| compound | space group | case | method | theoretical band gap [eV] | observed |
|---|---|---|---|---|---|
| cubic radium magnesium molybdenum oxide (Ra₂MgMoO₆) | Fm-3m | - | DD-r2SCANH with spin-orbit coupling | 4.14 | - |
| monoclinic LaLuB₂O₆ | P2₁/c | - | DFT-HSE06 | 7.00 | - |
| monoclinic Mg₁₆ReAs₇N₂₄ | Pm | - | r2SCANh | 1.86 | - |
| half-Heusler lithium zinc arsenide | F-43m | - | DFT-HSE06 | 1.59 | band gap = 1.5 eV (direct) |
| beta-magnesium molybdate | C2/m | - | r2SCAN+U | 4.15 | band gap = 4.97 eV (single crystal, optical absorption edge) |
| tetragonal MgCdGe₂As₄ | I-4 | - | DFT-HSE06 | 1.12 | - |
| monoclinic strontium gallium protactinium oxide (Sr₂GaPaO₆) | P2₁/c | spin-paired calculation | DFT-r2SCAN | 3.63 | - |
| trigonal CsPt₃IrTe₂S₆ | P-3m1 | - | r2SCAN+rVV10 | 0.98 | - |
| tetragonal Hg₉Cd₉Zn₂Te₄S₁₆ | P-4 | - | r2SCAN+rVV10 | 0.50 | - |
| tetragonal NaBiCu₂₃As₇S₃₂ | P-42m | - | HSEsol | 0.50 | - |
| tetragonal InAlSi₂Se₄S₂ | I4/mcm | - | r2SCAN+rVV10 | 1.39 | - |
| rhombohedral silver nickel aluminum bromide (AgNiAlBr₆) | R3 | - | DFT-HSE06 | 3.19 | - |
| orthorhombic scandium tungsten oxide (Sc₂WO₆) | Pbcn | - | DFT-HSE06 | 4.40 | - |
| trigonal calcium cadmium oxide (Ca₂CdO₃) | P-3m1 | - | DFT-HSE06 | 3.98 | - |
| tetragonal CuHgBeInTe₄ | I-4 | - | DFT-HSE06 | 1.43 | - |
| trigonal Be₃GaAlSi₆O₁₈ | P-31c | - | DFT-HSE06 | 6.97 | - |